formula, space group, case, theory, remark, result, observed
trigonal GaCuS₂, P3m1, -1% biaxial strain in the (10-10) plane, DFT (PBE), -, volume 19.3 Å³/atom, unstrained GaCuS2 (I-42d): volume 18.75 Å³/atom (diffraction)
rhombohedral SrAg₄AsBi, R3m, on the lattice of SrAg4SbBi, DFT (PBEsol), -, density of states within about 0.2 eV of the Fermi level 0.173 states/eV per atom, -
rhombohedral Al₂MgAs₂, R-3m, -, PBE+D3(BJ), -, density of states within about 0.2 eV of the Fermi level 0.051 states/eV per atom; shear modulus (Hill average) 37.88 GPa; Young's modulus (Hill average) 94.98 GPa; elastic constant C11 125.2 GPa; elastic constant C12 33.01 GPa; elastic constant C13 33.77 GPa, -
NbTi3O8, Pmm2, +1.2% biaxial strain in the (010) plane, PW91, -, calculated band gap 0.00 eV, -
Cu3Au-type SnPt₃, -, -, DFT (PBEsol), -, bulk modulus 231 GPa, -
SrRu2As2, I4/mmm, -, DFT (PBE), -, density 7.260 g/cm³; mean distance to the nearest neighbour 2.626 Å; lattice constant a 4.207 Å; lattice constant c 11.36 Å; mean distance from the Ru site to its 8 nearest neighbours 2.706 Å, "a = 4.171, c = 11.184 Å (ThCr2Si2-type tetragonal, powder XRD)"
trigonal BiTe, P-3m1, -, GFN1-xTB (tight binding), -, shear modulus (Hill average) 27.04 GPa; Young's modulus (Hill average) 72.11 GPa; elastic constant C11 109.6 GPa; elastic constant C12 37.70 GPa; elastic constant C13 66.19 GPa; elastic constant C33 90.59 GPa, -
ZrO2, Pca21, "+2% biaxial strain in the (001) plane, other dimensions held", DFT (r2SCAN), -, mean distance to the nearest neighbour 2.082 Å; shortest distance from O to its first shell of neighbours 2.058 Å; longest distance from O to its first shell of neighbours 2.378 Å, -
orthorhombic PbSiGe₂, Pmm2, +1.5% uniaxial strain along [100], DFT (PBE), -, "energy relative to the unstrained cell 1.385 meV/atom; uniaxial stress, positive in tension 1.063 GPa", -
rhombohedral GaIn₄P₃As₂, R3m, +1.2% biaxial strain in the (0001) plane, DFT (PBEsol), -, volume 25.9 Å³/atom, -
cubic CuMoTi, F-43m, -, LAK, -, net moment 1.01 μB/atom, -
orthorhombic Bi₃TiHfCu, Pmm2, +4.5% shear strain between [001] and [100], PET-OMAD-S (machine-learned potential), -, energy relative to the unstrained cell 3.958 meV/atom; shear stress 1.387 GPa, -
trigonal NbHfN₂, P3m1, -, TPSS, -, calculated band gap 0.00 eV, -
monoclinic PdPt₂IrSi₄, Pm, "+3% uniaxial strain along [001], other dimensions held", DFT (PBE), -, mean distance to the nearest neighbour 2.439 Å; shortest distance from Ir to its first shell of neighbours 2.437 Å; longest distance from Ir to its first shell of neighbours 3.034 Å, -
rhombohedral Pt₈Mn₃TmSi₄, R3m, -, DFT (PBE), -, energy of formation -0.52 eV/atom, -
tetragonal TaAlO₄, P-4m2, -, DFT (PBEsol), -, energy of formation -2.84 eV/atom, -
trigonal ordered MoS₁.₅Se₀.₅, P3m1, -, DFT-LDA, -, density of states within about 0.2 eV of the Fermi level 0.373 states/eV per atom, -
rhombohedral PbCdSe₂, R-3m, -, DFT (PBEsol), -, energy of formation -0.50 eV/atom, -
Cs2LiIrC6N6, Fm-3m, +3.6% biaxial strain in the (001) plane, HSE06@PBE, -, calculated smallest direct gap 6.893 eV, -
monoclinic Li₅SbO₅, C2/m, -, DFT (r2SCAN), doubtful: it includes the strain energy of another functional's geometry, energy of formation -2.11 eV/atom, -
tetragonal CrWO₆, P4mm, -, DFT (PBE), -, volume 13.9 Å³/atom, -
tetragonal SnMg₂SiN₄, I-4, -, GW (G0W0@PBE), -, calculated band gap 3.45 eV, -
monoclinic ZnCaO₂, C2/m, -, DFT-LDA, -, lowest optical phonon at the zone centre (negative if imaginary) -103.1 cm⁻¹, -
GaAlSe3, Cm, -, SCAN, -, hole mass (harmonic mean over directions) 0.775 m_e, -
hexagonal In₂Ni₂AgAu, P-6m2, -, PET-OMat-S (machine-learned potential), without LO-TO splitting, top optical phonon 193 cm-1, -
Mg7V, I4/mmm, -, DFT-LDA, -, calculated band gap 0.00 eV, -
orthorhombic NiCoFe₄, Amm2, -, DFT (r2SCAN), -, density of states within about 0.2 eV of the Fermi level 0.684 states/eV per atom; spin polarisation near the Fermi level -58.87 %; largest spin moment on one atom 3.054 μB, -
rhombohedral SnMgO₃, R3m, -, DFT-LDA, -, energy of formation -2.07 eV/atom, -
rhombohedral SnMg₂GeO₆, R3, -, DFT (PBEsol), without LO-TO splitting, top optical phonon 693 cm-1, -
trigonal Si₃As₄, P31c, -, HSE03, -, calculated smallest direct gap 0.597 eV, -
wurtzite BN, -, -, HSE06@PBE, -, calculated smallest direct gap 9.991 eV, "BN (hexagonal layered, P63/mmc): smallest direct gap 6.36 eV (film, 300 K, photocurrent excitation spectroscopy)"
β-Y₂Si₂O₇, -, -, DFT (PBEsol), -, shortest distance from O to its first shell of neighbours 1.633 Å; longest distance from O to its first shell of neighbours 1.642 Å, -